| Formula | Symmetry | System | Theory | Volume [Å^3/atom] | observed |
|---|---|---|---|---|---|
| LiFeF4 | P-1 | - | r2SCAN | 11.0 | - |
| Ni5 Te6 Zr3 | P31m, trigonal | - | r2SCAN+rVV10 | 21.4 | - |
| F2 K2 O2 Pb1 | I4/mmm, tetragonal | - | r2SCAN+rVV10 | 16.9 | - |
| TiFe6Co3 | Cmmm | - | PBE | 11.8 | - |
| Al3 Pd2 Th1 | P6/mmm, hexagonal | spin-unpolarized | PBE | 18.4 | - |
| Cl6 Co1 Mo1 | P1, triclinic | - | r2SCAN+U+rVV10 | 23.6 | - |
| Si(BO3)Cl | P-1 | - | vdW-DF-cx | 17.3 | - |
| H1 Mn1 O4 Sn1 | Cc, monoclinic | - | r2SCAN+rVV10 | 9.8 | - |
| Mo1 O6 W1 | P-1, triclinic | - | r2SCAN+U | 13.3 | - |
| MnSb2S4 | Ibam | - | r2SCAN+rVV10 | 26.3 | MnSb2S4 (Pnma): volume = 22.45 Å³/atom (diffraction) |
| HClO | I-4 | - | r2SCAN+D4 | 21.1 | - |
| B6 Ru1 Sc2 | P6/mmm, hexagonal | - | PBE | 9.3 | - |
| Pb3C12ClF5 | P1 | - | r2SCAN+rVV10 | 13.5 | - |
| H6 Li2 O6 Pt1 | R3, rhombohedral | - | r2SCAN+rVV10 | 7.4 | - |
| Cl1 Lu1 O1 | C2/m, monoclinic | - | r2SCAN+rVV10 | 18.8 | - |
| Gd1 H1 O2 | R-3m, rhombohedral | - | r2SCAN+rVV10 | 12.0 | - |